First-principles data

1. In2GaO4 [Fd-3m, no. 227]: r²SCAN bulk modulus 158 GPa
2. TiNb2C3 [Immm]: r²SCAN bulk modulus 297 GPa
3. Zr4Mo4Ge3C5 [P-3m1, no. 164]: GGA-PBEsol bulk modulus 208 GPa
4. Tl2Pt3Sb2O12 [C2/m, no. 12]: r2SCAN+rVV10 bulk modulus 50 GPa
5. zinc-blende MgSe [F-43m]: GGA-PBEsol bulk modulus 47 GPa [observed: MgSe (Fm-3m): bulk modulus 62.8 GPa (powder, energy-dispersive X-ray diffraction under pressure)]
6. TcAlGe [P4/nmm, no. 129]: r²SCAN bulk modulus 188 GPa
7. NaSi2As3 [Cc, no. 9]: r²SCAN bulk modulus 50 GPa
8. TeSe5 [P1, no. 1]: r2SCAN+rVV10 bulk modulus 16 GPa
9. Ga8Bi3Sb5 [P-4, no. 81]: r2SCAN+rVV10 bulk modulus 51 GPa
10. Li2ThAs2 [P-3m1, no. 164]: r2SCAN+rVV10 bulk modulus 57 GPa
11. Cu2CdZnTe4 [Pmn2_1, no. 31]: r²SCAN bulk modulus 51 GPa
12. TiTa2O4N2 [P4_2/mnm, no. 136]: r²SCAN bulk modulus 254 GPa
13. Ti4Ru7As6 [Im-3m]: r²SCAN bulk modulus 209 GPa
14. YGaH [Cmcm, no. 63]: r²SCAN bulk modulus 78 GPa
15. Pb2FeMoO6 [C2/m, no. 12]: r2SCAN+U bulk modulus 163 GPa
16. FeNiSi4 [I41/amd]: r²SCAN bulk modulus 188 GPa
17. Li3BO [R-3m, no. 166]: r²SCAN bulk modulus 87 GPa
18. BaCu2O4 [Cmmm, no. 65]: r²SCAN bulk modulus 69 GPa
19. AlGe8Sb [R3m, no. 160]: r2SCAN+rVV10 bulk modulus 67 GPa
20. Nb5Si3 [I4/mcm]: r²SCAN bulk modulus 205 GPa
21. Gd6Si3B [Amm2, no. 38]: r²SCAN bulk modulus 71 GPa
22. SrCaN4 [P4/mmm, no. 123]: r²SCAN bulk modulus 79 GPa
23. Cu4Mg2HfTiO8 [C2/c, no. 15]: r²SCAN bulk modulus 137 GPa
24. LiPrTe [I4/mmm, no. 139]: r2SCAN+rVV10 bulk modulus 48 GPa